Simulation summary

Formula, Symmetry, System, Method, Remark, Formation energy [eV/atom], experiment
Na2O6IBr, P21, -, MACE-MPA-0 (machine-learned potential), -, -0.95, -
MnFeCo6Pt2Ni6, No. 121, -, MACE-MPA-0 (machine-learned potential), -, -0.04, -
IrO2, P42/mnm, -, optB86b-vdW, doubtful: it includes the strain energy of another functional's geometry, -0.96, "formation enthalpy -243 kJ/mol (298 K, Barin thermochemical tables)"
SnGeBi2Sb2Te8, -, sheet, PBE, doubtful: it includes the strain energy of another functional's geometry, -0.14, -
SnGe2O6, No. 15, -, vdW-DF-C09, -, -1.58, -
1T-CrTe2, -, "two-dimensional crystal, 1 ML", RPBE, doubtful: it includes the strain energy of another functional's geometry, -0.22, -
Na3AgO2, R-3c, -, PBE, -, -0.95, -
Mg2Cd2HgSe5, No. 5, -, PBEsol, -, -0.75, -
TiO2, No. 62, -, RPBE, doubtful: it includes the strain energy of another functional's geometry, -2.94, "TiO2 (rutile, P42/mnm): formation enthalpy -225 kcal/mol (298 K)"
Si2AsP, No. 8, -, PBE+D4, doubtful: it includes the strain energy of another functional's geometry, -0.10, -
Ga4SeS3, Cm, -, r2SCAN+D3(BJ), -, -0.78, -
WN, No. 186, -, PBEsol, -, -0.25, "WN (δ, WC-type, P-6m2): formation enthalpy -24.5 kJ/mol (298 K)"
Zr3TaSe8, No. 10, -, optB86b-vdW, doubtful: it includes the strain energy of another functional's geometry, -1.21, -
CsReN2F2, No. 15, -, revTPSS, doubtful: it includes the strain energy of another functional's geometry, -0.93, -
K5Cl3Br2, R-3m, -, AM05, doubtful: it includes the strain energy of another functional's geometry, -2.00, -
Zn2SeS, Pmn21, -, PBE, doubtful: it includes the strain energy of another functional's geometry, -0.65, -
CuSb4AlTe8, No. 12, "two-dimensional crystal, 1 ML", LDA, doubtful: it includes the strain energy of another functional's geometry, -0.06, -
ScInSi2O7, C2, -, MACE-MPA-0 (machine-learned potential), -, -2.86, -
TaMo3S4Se4, No. 156, -, rev-vdW-DF2, -, -0.86, -
W2Ta2S3Te3Se2, No. 156, -, MACE-MPA-0 (machine-learned potential), doubtful: it includes the strain energy of another functional's geometry, -0.54, -
In4ScAlAs5N, P3m1, -, PBE+rVV10L, doubtful: it includes the strain energy of another functional's geometry, -0.23, -
PtCoO2, R-3m, -, PBEsol, -, -0.94, -
Cd5Hg3SSeTe6, No. 1, -, AM05, doubtful: it includes the strain energy of another functional's geometry, -0.34, -
rhombohedral In2O3, -, -, PBE+rVV10L, doubtful: it includes the strain energy of another functional's geometry, -1.64, "formation enthalpy -925.92 kJ/mol (α, 298 K)"